DFT results

Rb2PdH6 in Fm-3m, uniaxial strain ε = -1.6% along [110] by PBEsol+DMFT -> largest lasting moment of a d shell in the paramagnet 0.000 μB, largest instantaneous moment of a d shell 0.836 μB
AgZn2InSe4 in I-42m by SCAN0 -> computed smallest direct gap 2.426 eV
beta-As2Te3 in R-3m, +0.8% biaxial strain in the (0001) plane by rVV10 (remark: doubtful: the gap is so narrow that the bands may be crossed or inverted) -> computed band gap 0.0 eV [experimental value: unstrained As2Te3 (amorphous): optical gap 0.83 eV (298 K, from (αħω)^1/2 extrapolation)]
Zn3CdSSeTe2 in Cm by r2SCAN -> formation energy -0.7 eV per atom
Zn4S2SeTe in R3m by PBEsol -> density of states within about 0.2 eV of the Fermi level 0.181 states/eV per atom
CuRh3Al4 in Pmmm by r2SCAN -> volume 13 Å³ per atom
chalcopyrite AgGaSe2 in I-42d by PBEsol -> volume 24 Å³ per atom [experimental value: volume 24.26 Å³/atom (diffraction)]
AgLiMgO2 in C2/m by SCAN+rVV10 -> computed smallest direct gap 1.305 eV
Ca2Mg2Au4AlGa in C222, -1.5% biaxial strain in the (010) plane by r2SCAN (remark: doubtful) -> density of states within about 0.2 eV of the Fermi level 0.394 states/eV per atom
Y3PdZn3Si2 in P-62m by SCAN+rVV10 (remark: doubtful: it includes the strain energy of another functional's geometry) -> formation energy -0.8 eV per atom
MgNb2Ni3 in P4/mmm, biaxial ε∥ = +1.6%, (001) plane by PBEsol (remark: without LO-TO splitting) -> highest zone-center phonon frequency 286 cm⁻¹
RhPdZnAl in P4mm by SOGGA -> elastic constant C13 164.9 GPa, elastic constant C33 244.6 GPa, elastic constant C44 109.4 GPa, Poisson's ratio (Hill average) 0.335, longitudinal speed of sound in a polycrystal 5.549 km/s, transverse speed of sound in a polycrystal 2.764 km/s
Hf3S4Se2 in Cm by TASK -> hole mass (harmonic mean over directions) 0.393 m_e
Cu4SnSiS6 in Cm by PBEsol -> bulk modulus 84 GPa
Li2NaInCl6 in R3 by rSCAN -> computed smallest direct gap 4.354 eV
Mg4ZnS3Se2 in R3m, biaxial ε∥ = -0.5%, (0001) plane by HSE06 -> computed smallest direct gap 3.270 eV
Cs3Bi3Te2SSe3 in Cm by HISS -> lowest optical phonon at the zone centre (negative if imaginary) 21.74 cm⁻¹
TiTaNbIr in F-43m by PET-OMAD-S (machine-learned potential) -> volume 16 Å³ per atom
Y2ScRh3Ni3In3 in Imm2, biaxial ε∥ = +1%, (010) plane by optB88-vdW -> density of states within about 0.4 eV of the Fermi level 0.675 states/eV per atom
SiH3Br in Cmc21, at 4 GPa by LDA (VWN) -> computed smallest direct gap 4.222 eV
MoSiC2 in P3m1 by MS1 -> computed band gap 0.0 eV
PdAgO2 in R-3m by PBEsol+DMFT -> largest lasting moment of a d shell in the paramagnet 0.605 μB, largest instantaneous moment of a d shell 1.260 μB, mass enhancement of the quasiparticles 1.898
TiS (titanium monosulphide) in P-6m2 by mBEEF -> computed band gap 0.0 eV
Cu2Ga2STe3 in C2, biaxial ε∥ = -1%, (001) plane by HSE06 (remark: without LO-TO splitting) -> highest zone-center phonon frequency 319 cm⁻¹